Ag3CoAl4 in P4/mmm
functional: MACE-MPA-0 (machine-learned potential)
lowest optical phonon frequency at Γ (imaginary shown as negative): 33.45 cm^-1

Cr3Co4Zn in R-3m
functional: HSE
remark: doubtful: the cell isn't fully relaxed
calculated E_g: 0.00 eV

delafossite YCuO2 in R-3m
functional: EV93
optical absorption threshold at 10 per micron: 3.025 eV
optical reflectance for 589 nm light: 16.63 %
RI at 589 nm: 2.377
Im(ñ) at 589 nm: 0.000
RI at 193 nm: 1.707
Im(ñ) at 193 nm: 0.808

ordered Cd0.75Hg0.25S0.75Se0.25 in P3m1
functional: GLLB-SC
calculated E_g: 1.15 eV

GaAlO3 in P21/m
functional: GGA-PBEsol
lowest optical phonon frequency at Γ (imaginary shown as negative): 108.9 cm^-1

WSTe in C2/m
functional: r²SCAN
calculated E_g: 0.00 eV

NaCaLuF6 in P3
functional: r²SCAN
formation enthalpy: -4.06 eV per atom

sodium bisulfide in I4/m, -1.2% (001) biaxial strain
functional: r²SCAN
calculated E_g: 3.53 eV

In4N3As in P3m1, uniaxial strain ε = -1.2% along [0001]
functional: SOGGA
V/N: 17.8 Å³/atom

ScSb3Se4Te2 in Pm
functional: HSE06+D3(BJ)
formation enthalpy: -0.58 eV per atom

ordered Zn0.25Hg0.75S in P-43m
functional: SCAN+rVV10
energy of mixing ΔE_mix (reference states: ZnS and HgS, both in space group F-43m): 11.29 meV/atom

monoclinic tungsten diphosphide
functional: r²SCAN
V/N: 14.7 Å³/atom
measured: volume 14.60 Å³/atom (diffraction)